hybrid DFT (HSE06) predicts that PbCdI3 (P-31m) has a computed VBM–CBM gap of 1.38 eV.
hybrid DFT (HSE06) gives Si(111) with mixed Br/CN/I termination (1/3 ML each) under −2% strain a surface electron affinity of 5.56 eV.
DFT (r2SCAN) gives KLaS2 (R-3m) a volume of 29.2 Å3/atom. Measurements on KLaS2 (R-3m) find a volume of 28.79 Å³/atom (300 K, diffraction).
DFT (r2SCAN) predicts that Re2Pd2Ag (I4/mmm) has a magnetic moment of 0.00 μB per atom.
VASP (PBEsol with hybrid band edges) predicts that SnS, doped with 10^19 cm⁻³ Li, grown at 450 °C with anion share 1 has a log10 of the hole concentration in cm⁻³ of 19.22, a log₁₀ of the charge carried by compensating defects in e per cm³ of 13.32, a decimal logarithm of the solubility in atoms per cubic centimetre of 19.88 and a thermodynamic supersaturation of -0.241 eV.
Our DFT code (PBEsol) predicts that HfO2: monoclinic HfO2 with 2 Ti and 2 H added, and 2 Hf removed, structure 3f9179 has an E − E_initial of -0.79 eV.
r²SCAN+rVV10 gives CdThTeO6 (P312) an electron DOS mass of 0.59 m₀, a m*_e along the lightest axis of 0.60 m₀, a largest principal value of the conduction-band effective mass tensor of 0.64 m₀, an energy of the next band above the CBM at the same k-point, relative to the CBM of 2.18 eV, a hole density-of-states effective mass of 10.30 m₀ and a hole effective mass in the lightest direction of 4.55 m₀.
HSE (25% exact exchange in Si, 33% in Ge) defect energies with mass action gives Ge, doped with 10^20 cm⁻³ Ga, grown at 850 °C (remark: in holes, at the solubility limit) a log10 of the doping limit in cm⁻³ of 20.68.
DFT (r2SCAN) gives half-Heusler MgCuSb (F-43m) a theoretical density of 5.88 g/cc, a decomposition energy ΔE_d (compound minus competing phases) of -50 meV/atom, a cohesive energy (E_coh) of 3.05 eV/atom and a density of states at the Fermi level of 0.11 per eV per atom.
DFT (r2SCAN) predicts that AgCdSb2O7 (P-4m2) has a theoretical density of 7.04 g/cc, a decomposition energy ΔE_d (compound minus competing phases) of 9 meV/atom and a cohesive energy (E_coh) of 3.92 eV/atom.
DFT (r2SCAN) gives Ni3RhGa3Ge (R3) a magnetic moment of 0.00 μB per atom.
Our DFT code (r²SCAN) predicts that AlSb, doped with 10^17.6 cm⁻³ Mg, grown at 540 °C with anion share 0.3 and 10^−1 bar of hydrogen, annealed at 450 °C has a log10 of the hole concentration in cm⁻³ of 17.53 and a thermodynamic supersaturation of -0.461 eV.